tetragonal Ge₂Si [I4₁/amd], (001) plane strained biaxially by +2%; LAK; volume: 23.4 Å³ per atom
orthorhombic GaAlPSb [Pmm2], -1.2% uniaxial strain parallel to [010]; PET-OMat-S (machine-learned potential); volume: 25.0 Å³ per atom
CdZnSe2 [P-4m2], -1% uniaxial strain along [001]; PET-OMAD-S (machine-learned potential); volume: 25.1 Å³ per atom
zinc-blende Sn₀.₅Ge₀.₅, (001) plane strained biaxially by +0.8%; r²SCAN+D3(BJ); volume: 28.5 Å³ per atom
rhombohedral BeZnSeTe [R3m]; PBEsol; volume: 22.1 Å³ per atom
zinc-blende boron nitride, +3.6% uniaxial strain parallel to [001]; PET-OMat-S (machine-learned potential); volume: 6.1 Å³ per atom; vs measured: unstrained BN (F-43m): volume = 5.91 Å³/atom (diffraction)
zinc-blende gallium nitride [F4̄3m]; vdW-DF2; volume: 12.7 Å³ per atom; vs measured: GaN (P63mc): volume = 11.52 Å³/atom (diffraction)
Mo (molybdenum); revPBE; volume: 15.9 Å³ per atom; vs measured: volume = 15.59 Å³/atom (diffraction)
LaNi2Ge2 [I4/mmm]; PET-OMAD-S (machine-learned potential); volume: 16.9 Å³ per atom
Ba2ZnWO6 [Fm-3m], at 2 GPa; PET-OMat-S (machine-learned potential); volume: 13.8 Å³ per atom; vs measured: Ba2ZnWO6 (Fm-3m) at ambient pressure: volume = 13.37 Å³/atom (diffraction)
orthorhombic Co₄HfZrSi₄ [Cmmm]; PBEsol; volume: 13.1 Å³ per atom
GaP (gallium phosphide); GFN1-xTB (tight binding); volume: 22.5 Å³ per atom; vs measured: volume = 20.24 Å³/atom (diffraction)
trigonal GaBNP [P3m1]; CHGNet 0.3.0 (machine-learned potential); volume: 12.4 Å³ per atom
rhombohedral PbCdSe₂ [R3̄m]; revPBE; volume: 27.7 Å³ per atom
trigonal SrGaSnH [P3m1]; PET-OMAD-S (machine-learned potential); volume: 21.1 Å³ per atom; vs measured: volume = 22.59 Å³/atom (diffraction)
trigonal InBSbP [P3m1]; r2SCAN; volume: 20.6 Å³ per atom